{"compound": "perovskite YRuO3", "method": "MACE-MPA-0 (machine-learned potential)", "formation energy [eV/atom]": -2.29}
{"compound": "AgZnPO4", "space_group": "I-4", "system": "-0.8% biaxial strain in the (001) plane", "method": "SevenNet-0 (machine-learned potential)", "volume [Å^3/atom]": 14.8, "experimental value": "unstrained AgZnPO4 (P21/c): volume = 14.08 Å³/atom (296 K, diffraction)"}
{"compound": "NbMo2Si6", "space_group": "C222", "method": "WC", "calculated band-gap energy [eV]": 0.00}
{"compound": "TiPtSi", "space_group": "F-43m", "system": "under biaxial strain of +0.5% in the (001) plane", "method": "DD-RSH-CAM", "calculated band-gap energy [eV]": 1.46}
{"compound": "MgTl2SiTe4", "space_group": "I-42m", "system": "under uniaxial strain of +3% in the [100] direction, other dimensions fixed", "method": "HSE", "calculated band-gap energy [eV]": 1.20}
{"compound": "InGa2N3", "space_group": "P3m1", "system": "(0001) in-plane biaxial strain of +2.4%, no out-of-plane cell relaxation", "method": "ωB97X", "calculated band-gap energy [eV]": 6.02}
{"compound": "Ba2N2Br", "space_group": "C2/c", "system": "-1.6% uniaxial strain along [100]", "method": "HISS", "volume [Å^3/atom]": 24.7}
{"compound": "Zn4SeS2Te", "space_group": "I-4", "system": "under biaxial strain of +1% in the (100) plane", "method": "PET-MAD-S 1.6 (machine-learned potential)", "total energy per atom referenced to zero strain [meV atom⁻¹]": 1.264, "mean biaxial stress (tension positive) [GPa]": 0.840}
{"compound": "Nb2Ni", "space_group": "I4/mcm", "method": "GGA-PBEsol", "elastic stiffness c33 [GPa]": 332.5, "elastic stiffness c44 [GPa]": 67.59, "Γ-point frequency of the computational cell's topmost phonon branch [1/cm]": 318.1, "polycrystalline Poisson's ratio ν (Hill average)": 0.358, "longitudinal acoustic velocity (polycrystalline average) [km/s]": 5.767, "v_t (polycrystal) [km/s]": 2.714}
{"compound": "K2HfF4BrCl", "space_group": "Cm", "system": "under an applied pressure of 1.5 GPa", "method": "r²SCAN", "frequency of the lowest Γ-point optical mode (negative values denote imaginary frequencies) [1/cm]": 32.65, "mean electronic dielectric constant ε_∞": 2.471, "directionally averaged long-wavelength refractive index": 1.572}
{"compound": "dehydroxylated pyrophyllite (Al2Si4O11)", "system": "under biaxial strain of +0.75% in the (001) plane", "method": "r2SCAN+D3(BJ)", "frequency of the lowest Γ-point optical mode (negative values denote imaginary frequencies) [1/cm]": 93.45}
{"compound": "ScGaCO", "space_group": "R-3m", "method": "HSE", "remark": "without LO-TO splitting", "top zone-centre optical mode [1/cm]": 671}
{"compound": "Sn3O4", "space_group": "P21/c", "method": "r2SCAN+rVV10", "a-axis length [Å]": 8.144, "unit-cell edge length b [Å]": 4.844, "c-axis lattice parameter [Å]": 5.751, "density [g cm⁻³]": 6.173, "⟨d_NN⟩ [Å]": 2.066, "interaxial angle β in the conventional cell [°]": 94.86}
{"compound": "Ca2Zn2SiGe", "space_group": "P-6m2", "method": "GGA-PBEsol", "density of states N(E) averaged over approximately E_F ± 0.2 eV [states/eV per atom]": 0.219, "modulus of rigidity (Hill average) [GPa]": 44.54, "VRH Young's modulus [GPa]": 106.0, "elastic stiffness c11 [GPa]": 158.1, "elastic stiffness c12 [GPa]": 34.44, "elastic stiffness c13 [GPa]": 31.38}
{"compound": "MgZn5Se4Te2", "space_group": "P31m", "method": "HSE", "calculated band-gap energy [eV]": 2.30}
{"compound": "YRu2P2", "space_group": "I4/mmm", "method": "PET-OMat-S (machine-learned potential)", "frequency of the lowest Γ-point optical mode (negative values denote imaginary frequencies) [1/cm]": 113.6}
{"compound": "Zr4RhCu", "space_group": "Cmmm", "method": "r²SCAN", "density of states N(E) averaged over approximately E_F ± 0.2 eV [states/eV per atom]": 0.534}
{"compound": "Cs3KLi2P2", "space_group": "Pm", "system": "+3.38% [001]/[010] shear strain", "method": "AM05", "total energy per atom referenced to zero strain [meV atom⁻¹]": 0.790, "shear stress τ [GPa]": 0.221}
{"compound": "Zn2HgAsI3", "space_group": "Pm", "system": "+1.6% biaxial strain in the (010) plane", "method": "HSE", "distance from Hg to its farthest first-shell neighbor [Å]": 2.510, "out-of-plane strain normal to (010) [%]": -0.452}
{"compound": "Al6PAs2Sb3", "space_group": "P3m1", "method": "GGA-PBEsol", "remark": "without LO-TO splitting", "top zone-centre optical mode [1/cm]": 416}
{"compound": "VHf2NbC4", "space_group": "Pmmm", "method": "HSE", "calculated band-gap energy [eV]": 0.00}
{"compound": "CaBi2O6", "space_group": "P-31m", "system": "under biaxial strain of -1% in the (0001) plane", "method": "HSE", "out-of-plane strain normal to (0001) [%]": 1.113}
{"compound": "La2S3", "space_group": "C2/m", "method": "r²SCAN", "remark": "without LO-TO splitting", "top zone-centre optical mode [1/cm]": 269}
{"compound": "RbCsZn2P2", "space_group": "P-3m1", "method": "r²SCAN", "volume [Å^3/atom]": 27.2}
{"compound": "AsPTe3", "space_group": "Cm", "method": "PET-OMat-S+D3(BJ) (machine-learned potential)", "formation energy [eV/atom]": 0.05}
{"compound": "ZrVIr", "space_group": "Imma", "method": "r²SCAN", "a-axis length [Å]": 4.990, "unit-cell edge length b [Å]": 5.456, "c-axis lattice parameter [Å]": 7.233, "density [g cm⁻³]": 11.28, "⟨d_NN⟩ [Å]": 2.685}
{"compound": "BaPb3Se4", "space_group": "Cmmm", "system": "constrained to the SrPb3Se4 lattice", "method": "r²SCAN", "remark": "without LO-TO splitting", "top zone-centre optical mode [1/cm]": 161}
{"compound": "Mg6GeO8", "space_group": "Fm-3m", "method": "GGA-PBEsol", "volume [Å^3/atom]": 9.9}
{"compound": "TaTiW6", "space_group": "P4/mmm", "method": "GGA-PBEsol", "volume [Å^3/atom]": 15.8}
{"compound": "Al4N3P", "space_group": "Cm", "method": "r2SCAN+D3(BJ)-ATM", "electron band mass [m_0]": 0.29}
{"compound": "Na2TiCrSe4", "space_group": "P2/m", "method": "GGA-PBEsol", "B_0 [GPa]": 51}
{"compound": "VTaGe4", "space_group": "C2/m", "system": "at 20 GPa", "method": "PET-MAD-S 1.6 (machine-learned potential)", "frequency of the lowest Γ-point optical mode (negative values denote imaginary frequencies) [1/cm]": 156.5}